First-principles data

Q: What does r²SCAN give for the HfZr2CN2(100) surface (space group I4/mmm, #139) (thickness t = 9.7 Å)?
A: The surface energy is 3.18 J/m2.

Task: estimate the r²SCAN result for a neutral Se antisite on the Pb site (site 3 of 4) in Pb7Se6Te (space group R-3m, #166) (supercell size: 42 atoms).
Answer: net spin moment of the cell 2 μB and largest spin moment on one atom 0.592 μB

Task: estimate the optB86b-vdW result for In3Al3NP5 (space group P3m1, #156) (remark: doubtful: it includes the strain energy of another functional's geometry).
Answer: formation energy -0.32 eV/atom

Task: estimate the r2SCAN+rVV10 result for a neutral F interstitial in 2H-silver nickelate (space group P63/mmc, #194) (supercell size: 32 atoms) (remark: doubtful: the cells may differ in a second way, such as a distortion that only some of them made, so their differences needn't come from the stated change).
Answer: density of states within about 0.4 eV of the Fermi level 0.263 states/eV per atom, spin polarisation near the Fermi level 95.09 % and largest spin moment on one atom 1.384 μB

Q: What does PET-OMat-S (machine-learned potential) give for AlSnS2 (space group I4/mcm) (remark: without LO-TO splitting)?
A: The highest zone-center phonon frequency is 466 cm-1.

Q: What does PBEsol give for a Bi-on-Te substitution in a sheet of Ga2S2Te (1/12 substitution)?
A: The substitution energy is -0.02 eV.

Task: estimate the HSE06 result for a neutral vacant O site (site 1 of 2) in La2YLuO6 (space group R3, #146) (supercell size: 30 atoms).
Answer: mean outward shift of the defect site's first shell of neighbours 0.077 Å and largest shift of a host atom 0.146 Å

Q: What does r²SCAN give for Ti2ZnN MAX phase?
A: The density of states within about 0.4 eV of the Fermi level is 0.490 states/eV per atom.

Q: What does r2SCAN+rVV10 give for a sheet of Zr2SSe3 (space group Pmn21) (1 layer)?
A: The computed band gap is 0.88 eV.

Q: What does r2SCAN+rVV10 give for an Ag-on-Mn substitution in MgMnHfSe4 (space group Imma, #74) (1/4 substitution) (remark: doubtful: the moment doesn't fit the electron count, so bands are partly filled on this k-mesh)?
A: The net spin moment of the cell is 5.179 μB and the largest spin moment on one atom is 4.476 μB.

Task: estimate the r²SCAN result for the Ni4Au2Sn7(100) surface (space group C2/m, #12) (thickness t = 6.6 Å).
Answer: work function 4.62 eV

Task: estimate the r²SCAN result for the V2Pt(001) surface (space group Fmmm, #69) (thickness t = 17.6 Å).
Answer: computed band gap 0.00 eV

Q: What does EAM (force field) give for Ta10W (space group C2/m, #12) (remark: without LO-TO splitting)?
A: The highest zone-center phonon frequency is 164 cm-1.

Task: estimate the r²SCAN result for Ba3In2P4 (space group C2/m, #12).
Answer: density 4.711 g/cm³, mean distance to the nearest neighbour 2.759 Å, lattice constant a 14.78 Å, lattice constant b 4.379 Å, lattice constant c 10.09 Å and β of the conventional cell 124.2 °

Task: estimate the PET-MAD-S 1.6 (machine-learned potential) result for Y3Sc3SiSe3S2 (space group P1, #1).
Answer: shear modulus (Hill average) 49.57 GPa, Young's modulus (Hill average) 122.7 GPa, highest zone-centre vibration of the computed cell 370.8 cm⁻¹, Poisson's ratio (Hill average) 0.237, longitudinal speed of sound in a polycrystal 5.526 km/s and transverse speed of sound in a polycrystal 3.244 km/s

Q: What does r²SCAN give for an In-on-Ga substitution in Sr3Ga2P4 (space group C2/c, #15) (1/8 substitution)?
A: The substitution energy is 0.30 eV.

Task: estimate the HSEsol result for Ni substituting for Se in β-GaSe (space group P63/mmc) (1 in 16).
Answer: computed widest gap near the Fermi level 1.077 eV and computed gap between filled and empty levels 1.077 eV
Experiment gives undoped GaSe (P63/mmc) a band gap of 1.98 eV (295 K, optical absorption).

Q: What does HSE06 give for the Co2CuAl3(101) surface (space group P4/mmm, #123) (thickness t = 8.1 Å) (remark: doubtful: the cells may be in different spin or electronic states, so their differences needn't come from the stated change)?
A: The net magnetic moment is 0.38 μB/atom.

Task: estimate the r²SCAN result for Y4HfZr2O12 (space group P-1, #2).
Answer: formation energy -3.93 eV/atom

Q: What does HISS give for the Fe3Ni(0001) surface (space group R-3m, #166) (thickness t = 6.5 Å) (remark: doubtful: it includes the strain energy of another functional's geometry)?
A: The surface energy is 1.90 J/m2.

Q: What does vdW-DF-cx give for BaSrTa2Ir2 (space group P4mm, #99)?
A: The density of states within about 0.4 eV of the Fermi level is 0.826 states/eV per atom.

Q: What does r2SCANh give for a neutral Cl antisite on the Br site in bromine monochloride (BrCl) (space group Cmcm, #63) (supercell size: 32 atoms)?
A: The computed widest gap near the Fermi level is 2.705 eV and the computed gap between filled and empty levels is 2.705 eV.

Q: What does LDA give for Ti16Al15Ge (space group I4/mmm, #139)?
A: The density of states within about 0.4 eV of the Fermi level is 0.863 states/eV per atom.

Q: What does r²SCAN give for Bi substituting for Te in PtSeTe (space group P-3m1) (12.5% Bi)?
A: The density of states within about 0.4 eV of the Fermi level is 0.271 states/eV per atom.